Sc4BCl6 (Pbam): calculated and measured properties

Volume: calculated: r2SCAN+rVV10 23.3 Å³/atom; r2SCAN 23.91 Å³/atom | expt.: 23.41 Å³/atom (diffraction)